r2SCAN+rVV10 run on WHfS₂Se₂ (R3m) finished: density = 7.622 g/cm³, mean distance to the nearest neighbour = 2.521 Å, lattice constant a = 3.409 Å, lattice constant c = 37.94 Å, mean distance from the Hf site to its 6 nearest neighbours = 2.573 Å
HSE06 run on LuH₂Se₂Cl (P2₁/m) finished: density = 4.758 g/cm³, mean distance to the nearest neighbour = 1.881 Å, lattice constant a = 8.074 Å, lattice constant b = 3.881 Å, lattice constant c = 8.507 Å, mean distance from the Se site to its first shell of neighbours = 1.466 Å
r2SCAN run on ordered MgSiAs₁.₅P₀.₅ (C2) finished: density = 3.299 g/cm³, mean distance to the nearest neighbour = 2.368 Å, lattice constant a = 12.02 Å, lattice constant b = 5.881 Å, lattice constant c = 5.842 Å, β of the conventional cell = 118.5 °
r2SCAN run on KNaHgF₆ (P312) finished: density = 3.893 g/cm³, mean distance to the nearest neighbour = 2.166 Å, lattice constant a = 5.817 Å, lattice constant c = 5.483 Å, mean distance from the K site to its 6 nearest neighbours = 2.655 Å
r2SCAN run on brownmillerite-type Ca₂Co₂O₅ (Ima2) (remark: not the ground state) finished: density = 4.352 g/cm³, mean distance to the nearest neighbour = 1.954 Å, lattice constant a = 14.84 Å, lattice constant b = 5.462 Å, lattice constant c = 5.236 Å, mean distance from Co to its 4 nearest neighbours = 1.884 Å [expt.: Ca2Co2O5 (Ima2): a = 14.88 Å (film, 130 nm, X-ray diffraction, on the paper's own axes)]
HSE06 run on Ba₃SrAsSe₂I (Pm) finished: density = 4.768 g/cm³, mean distance to the nearest neighbour = 3.242 Å, lattice constant a = 8.135 Å, lattice constant b = 4.724 Å, lattice constant c = 8.225 Å, β of the conventional cell = 108.7 °
r2SCAN run on AsGa₂Al₂N₅ (R3m) finished: density = 4.759 g/cm³, mean distance to the nearest neighbour = 1.929 Å, lattice constant a = 3.151 Å, lattice constant c = 41.20 Å, mean distance from the As site to its 4 nearest neighbours = 2.199 Å
r2SCAN run on ordered Hg₀.₈Zn₀.₂S (I-4m2) finished: density = 6.938 g/cm³, mean distance to the nearest neighbour = 2.502 Å, lattice constant a = 4.088 Å, lattice constant c = 29.45 Å, mean distance from the Hg site to its 4 nearest neighbours = 2.559 Å
HSE06 run on Mg₂Nb₂S₇ (C2/m) finished: density = 2.790 g/cm³, mean distance to the nearest neighbour = 2.354 Å, lattice constant a = 7.686 Å, lattice constant b = 11.23 Å, lattice constant c = 6.381 Å, β of the conventional cell = 97.20 °
HSE06 run on Cu2Ga2SeS3 (C2) finished: density = 4.652 g/cm³, mean distance to the nearest neighbour = 2.317 Å, lattice constant a = 11.96 Å, lattice constant b = 5.423 Å, lattice constant c = 5.448 Å, β of the conventional cell = 116.8 °
r2SCAN run on Ga4N3Sb (Pm) finished: density = 5.752 g/cm³, mean distance to the nearest neighbour = 2.003 Å, lattice constant a = 5.267 Å, lattice constant b = 3.267 Å, lattice constant c = 7.428 Å, β of the conventional cell = 91.30 °
r2SCAN run on Ta2GaGe (R3m) finished: density = 12.47 g/cm³, mean distance to the nearest neighbour = 2.798 Å, lattice constant a = 2.951 Å, lattice constant c = 26.70 Å, mean distance from the Ge site to its 6 nearest neighbours = 2.795 Å
HSE06 run on K₂CaTiS₄ (P2/m) finished: density = 2.591 g/cm³, mean distance to the nearest neighbour = 2.676 Å, lattice constant a = 6.813 Å, lattice constant b = 3.829 Å, lattice constant c = 7.549 Å, β of the conventional cell = 106.6 °
HSE06 run on Cu2HgCl3I (P1) finished: density = 4.813 g/cm³, mean distance to the nearest neighbour = 2.418 Å, lattice constant a = 5.823 Å, lattice constant b = 5.824 Å, lattice constant c = 6.772 Å, mean distance from Cl to its 3 nearest neighbours = 2.436 Å
r2SCAN run on Fe₄BiAs (Imma) finished: density = 8.725 g/cm³, mean distance to the nearest neighbour = 2.517 Å, lattice constant a = 5.608 Å, lattice constant b = 5.617 Å, lattice constant c = 12.26 Å, mean distance from the Bi site to its 9 nearest neighbours = 2.817 Å
r2SCAN run on PdO₂F (C222₁) finished: density = 5.682 g/cm³, mean distance to the nearest neighbour = 1.672 Å, lattice constant b = 6.444 Å, lattice constant c = 5.064 Å, mean distance from the Pd site to its 4 nearest neighbours = 2.027 Å
r2SCAN run on Zn3Ge (Pm-3m) finished: density = 7.162 g/cm³, mean distance to the nearest neighbour = 2.803 Å, lattice constant a = 3.965 Å, mean distance from the Zn site to its 12 nearest neighbours = 2.803 Å
r2SCAN run on ZrRh₂Ga (I4/mmm) finished: density = 9.816 g/cm³, mean distance to the nearest neighbour = 2.735 Å, lattice constant a = 4.226 Å, lattice constant c = 6.949 Å, mean distance from the Zr site to its 12 nearest neighbours = 2.820 Å
HSE06+D3 run on Ag₂HfBr₆ (P-31m) finished: density = 5.334 g/cm³, mean distance to the nearest neighbour = 2.677 Å, lattice constant a = 6.986 Å, lattice constant c = 6.435 Å, mean distance from Br to its 3 nearest neighbours = 2.800 Å
r2SCAN run on SiGe (P21) finished: density = 4.283 g/cm³, mean distance to the nearest neighbour = 2.413 Å, lattice constant a = 5.806 Å, lattice constant b = 6.932 Å, lattice constant c = 5.821 Å, β of the conventional cell = 90.08 °
r2SCAN run on In2Ga2AsP3 (Pm) finished: density = 4.741 g/cm³, mean distance to the nearest neighbour = 2.422 Å, lattice constant a = 6.645 Å, lattice constant b = 4.034 Å, lattice constant c = 7.016 Å, β of the conventional cell = 90.10 °
r2SCAN run on Ti₃RuAl₂N₂ (P3m1) finished: density = 5.181 g/cm³, mean distance to the nearest neighbour = 2.242 Å, lattice constant a = 3.029 Å, lattice constant c = 13.18 Å, mean distance from the Ru site to its 3 nearest neighbours = 2.040 Å
PBEsol run on ScSbS₂ (P1) finished: density = 3.985 g/cm³, mean distance to the nearest neighbour = 2.526 Å, lattice constant a = 3.820 Å, lattice constant b = 6.332 Å, lattice constant c = 8.022 Å, mean distance from the Sb site to its 4 nearest neighbours = 2.813 Å
r2SCAN run on Au2Al (C2/m) finished: density = 13.62 g/cm³, mean distance to the nearest neighbour = 2.562 Å, lattice constant a = 10.12 Å, lattice constant b = 3.432 Å, lattice constant c = 6.305 Å, β of the conventional cell = 110.4 °